1. monoclinic Al₅In₃N₈ (#8): HSE06 hybrid DFT calculated widest gap near the Fermi level 2.860 eV, calculated gap between filled and empty levels 2.860 eV
2. MoO3-II (P21/m), Fe substituting for Mo, 1 in 8: rVV10 (remark: doubtful) calculated widest gap near the Fermi level 0.360 eV; vs observed: undoped MoO3 (Pnma): band gap = 2.9 eV
3. chalcopyrite copper gallium sulfide (#122), Pt incorporated on the Ga sublattice (Pt_{Ga}), 1/8 substitution: HSE06 hybrid DFT (remark: doubtful: the run may have ended in a false, metastable or unconverged electronic or spin state) calculated widest gap near the Fermi level 1.093 eV, calculated gap between filled and empty levels 0.000 eV, net spin moment of the cell 1 μB, largest spin moment on one atom 0.402 μB; vs observed: CuGaS2 (I-42d): band gap = 2.53 eV (with an exciton binding energy of 29 meV added, extrapolated to 0 K, by photoluminescence, on a single crystal)
4. orthorhombic Ga₂In₂PAs₃ (#38): CAM-B3LYP calculated widest gap near the Fermi level 3.063 eV, calculated gap between filled and empty levels 3.063 eV
5. Tl2Cu2SnSe4 (Fmm2), neutral Tl-on-Sn antisite, 36-atom cell: r2SCAN meta-GGA calculated widest gap near the Fermi level 0.464 eV, calculated gap between filled and empty levels 0.000 eV
6. cubic AlNaCs₂F₆ (#225), neutral vacancy on the Al sublattice (V_{Al}), supercell size: 40 atoms: HSE06 hybrid DFT calculated widest gap near the Fermi level 8.867 eV, calculated gap between filled and empty levels 0.179 eV, net spin moment of the cell 3 μB, largest spin moment on one atom 0.418 μB
7. cubic K₃OI (#221), Br incorporated on the I sublattice (Br_{I}), 1/7 substitution: HSE06 hybrid DFT calculated widest gap near the Fermi level 2.360 eV, calculated gap between filled and empty levels 2.360 eV
8. orthorhombic zinc metasilicate (#72), Co incorporated on the Si sublattice (Co_{Si}), 1/8 substitution: HSE06 hybrid DFT (remark: doubtful) calculated widest gap near the Fermi level 2.528 eV
9. orthorhombic magnesium telluride (#44), with +0.5% equibiaxial strain applied parallel to (110): HSE06 hybrid DFT calculated widest gap near the Fermi level 3.219 eV, calculated gap between filled and empty levels 3.219 eV; vs observed: unstrained MgTe (F-43m): band gap = 3.67 eV (2 K)
10. monoclinic Cd₂MgSe₃ (#12), Sb incorporated on the Se sublattice (Sb_{Se}) (next to 5 Cd and 1 Mg), 1/18 substitution: HSE06 hybrid DFT calculated widest gap near the Fermi level 0.339 eV, calculated gap between filled and empty levels 0.000 eV
11. cubic cobalt phosphoselenide (#198), neutral Co-on-P antisite (Co_{P}), supercell size: 48 atoms: DD-r2SCANH calculated widest gap near the Fermi level 1.319 eV, calculated gap between filled and empty levels 1.319 eV
12. chalcopyrite CuBSe₂: HSE06 hybrid DFT calculated widest gap near the Fermi level 2.419 eV, calculated gap between filled and empty levels 2.419 eV
13. CsMg2Zn2As3 (P-4m2): MN15 calculated widest gap near the Fermi level 2.628 eV, calculated gap between filled and empty levels 2.628 eV
14. rhombohedral GeSi₆ (#166), Sn incorporated on the Ge sublattice (Sn_{Ge}), 1/8 substitution: HSE06 hybrid DFT calculated widest gap near the Fermi level 1.031 eV, calculated gap between filled and empty levels 1.031 eV
15. orthorhombic SnCoCuS₄ (#74), Fe incorporated on the Co sublattice (Fe_{Co}), 1/4 substitution: DD-r2SCANH calculated widest gap near the Fermi level 1.049 eV, calculated gap between filled and empty levels 1.049 eV, net spin moment of the cell 1 μB, largest spin moment on one atom 1.216 μB
16. Tl3TeO3F3 (R3), Cd substituting for Tl (next to 3 F and 3 O), 1 in 9: DD-r2SCANH (remark: doubtful) calculated widest gap near the Fermi level 2.283 eV
17. cubic pyrochlore calcium pyroniobate: RS-DDH calculated widest gap near the Fermi level 3.264 eV, calculated gap between filled and empty levels 3.264 eV; vs observed: Ca2Nb2O7 (phase not stated): band gap = 4.3 eV (powder)
18. hexagonal SnMo₂WS₈ (#187), Se incorporated on the S sublattice (Se_{S}) (site 1 of 4), 1/24 substitution: HSE06+D3(BJ) calculated widest gap near the Fermi level 0.480 eV, calculated gap between filled and empty levels 0.480 eV
19. alpha-magnesium sesquicarbide, Mn incorporated on the Mg sublattice (Mn_{Mg}), 1/16 substitution: HSE06 hybrid DFT calculated widest gap near the Fermi level 2.094 eV, calculated gap between filled and empty levels 2.094 eV, net spin moment of the cell 5 μB, largest spin moment on one atom 4.205 μB
20. orthorhombic lanthanum gallate (#62), Ba incorporated on the La sublattice (Ba_{La}), 1/8 substitution: HSE06 hybrid DFT (remark: doubtful: the k-mesh, or the interpolation on it, may be too coarse) calculated widest gap near the Fermi level 4.830 eV; vs observed: undoped LaGaO3 (orthorhombic perovskite, Pnma): band gap = 4.4 eV
21. CuBS2 (I-42d): WC calculated widest gap near the Fermi level 1.631 eV, calculated gap between filled and empty levels 1.631 eV; vs observed: band gap = 3.61 eV (powder, UV-Vis diffuse reflectance)
22. rhombohedral Ag₃SbSe₃ (#148), neutral Se-on-Sb antisite (Se_{Sb}), supercell size: 28 atoms: HSE06 hybrid DFT calculated widest gap near the Fermi level 0.347 eV, calculated gap between filled and empty levels 0.000 eV
23. monoclinic SnGe₃Se₈ (#5), I incorporated on the Se sublattice (I_{Se}) (site 4 of 4), 1/24 substitution: vdW-DF3-opt2 calculated widest gap near the Fermi level 0.774 eV, calculated gap between filled and empty levels 0.000 eV
24. rhombohedral PbGa₂Br₆ (#146), neutral vacancy on the Br sublattice (V_{Br}) (site 2 of 2), supercell size: 36 atoms: HSE06+D3(BJ) (remark: doubtful) calculated widest gap near the Fermi level 1.293 eV